Crystal & Symmetry & System & measured & Theory & Remark & ΔH_f [eV/atom] \\
\hline
Cu2ScN2I & I-4m2, tetragonal & - & - & DFT-PBEsol & - & -0.40 \\
Sc3InN4 & P4/mmm & - & - & DFT-PBE & doubtful: it includes the strain energy of another functional's geometry & -1.31 \\
barium strontium lead oxide BaSrPb2O6 & P4/mmm, tetragonal & - & - & MACE-MPA-0 (machine-learned potential) & - & -1.80 \\
WMoCu5Ir & Amm2 & - & - & DFT-r2SCAN & - & 0.25 \\
B5NP2As2 & R3m, rhombohedral & - & - & DFT-PBE & - & -0.06 \\
Ru-Co compound RuCo & Pm-3m, cubic & - & - & DFT-PBE & doubtful: it includes the strain energy of another functional's geometry & 0.35 \\
Ti6CN5 & P2/m, monoclinic & - & - & DFT (LDA) & doubtful: it includes the strain energy of another functional's geometry & -2.23 \\
BiSbS4 & P-6m2, hexagonal & - & - & MACE-MPA-0 (machine-learned potential) & doubtful: it includes the strain energy of another functional's geometry & 0.14 \\
yttrium scandium indium nitride YScInN3 & P-3m1, trigonal & P-3m1 chemical order, 0% hetero-pairs & - & DFT-PBE & - & -1.08 \\
Ga3PAsSb & P3m1, trigonal & - & - & PBEsol+D3(BJ) & - & -0.18 \\
indium gallium antimonide In3GaSb4 & P3m1, trigonal & - & - & PBE+D3(BJ) & doubtful: it includes the strain energy of another functional's geometry & -0.02 \\
cubic ScPb2TaO6 & Fm-3m, cubic & - & - & DFT-r2SCAN & doubtful: it includes the strain energy of another functional's geometry & -2.63 \\
Mo-Ti-Al compound MoTi2Al & Fm-3m, cubic & - & - & DFT-PBEsol & - & -0.32 \\
Cr2PtBC & Cmcm, orthorhombic & - & - & DFT-PBE & - & 0.03 \\
Cd2SnO4 & Pbam & - & - & DFT (LDA) & doubtful: it includes the strain energy of another functional's geometry & -1.57 \\
Ru2SnSi & P-6m2 & - & - & DFT-PBEsol & - & 0.00 \\
CdMg4Se5 & I-4m2 & - & - & PET-OMat-S (machine-learned potential) & - & -1.12 \\
Ag2ClI & P4mm & - & - & MACE-MPA-0+D3(BJ) (machine-learned potential) & - & -0.46 \\
PbSnSSe & Amm2, orthorhombic & - & - & MACE-MPA-0 (machine-learned potential) & doubtful: it includes the strain energy of another functional's geometry & -0.44 \\
HfRuB & P-62m & - & - & DFT-r2SCAN & doubtful: it includes the strain energy of another functional's geometry & -0.80 \\
La-Bi compound LaBi2 & Cmmm, orthorhombic & - & - & PBE+D3(BJ) & - & -0.76 \\
SnGe3Si2As8 & Pm, monoclinic & - & - & DFT-PBEsol & - & 0.17 \\
Sr2GaSbO6 & P4/mcc, tetragonal & - & - & MACE-MPA-0 (machine-learned potential) & - & -2.35 \\
tantalum vanadium rhenium sulfide TaV2ReS8 & P2/m, monoclinic & - & - & DFT (LDA) & doubtful: it includes the strain energy of another functional's geometry & -0.94 \\
lautite (CuAsS) & - & - & formation enthalpy = -64.3 kJ/mol (at 298 K, by electromotive force measurements) & r²SCAN+rVV10 & doubtful: it includes the strain energy of another functional's geometry & -0.27 \\
lanthanum iron aluminum oxide La2FeAlO6 & P4/mmm, tetragonal & - & - & DFT-r2SCAN & doubtful: it includes the strain energy of another functional's geometry & -3.15 \\
MoSbS3 & P3m1, trigonal & - & - & DFT-PBE & doubtful: it includes the strain energy of another functional's geometry & -0.09 \\
magnesium copper oxide MgCuO2 & P2_1/m, monoclinic & - & - & DFT-r2SCAN & - & -1.80 \\
Fe4Co5Ni & P4/mmm & - & - & DFT-PBEsol & - & 0.01 \\
cadmium cobalt oxide CdCo3O4 & P3m1, trigonal & - & - & DFT-PBE & - & -0.71 \\
In4TeSeS2 & P3m1, trigonal & - & - & DFT-r2SCAN & doubtful: it includes the strain energy of another functional's geometry & -0.61 \\
CdBeSeTe & P3m1, trigonal & - & - & MACE-MPA-0 (machine-learned potential) & - & -0.51 \\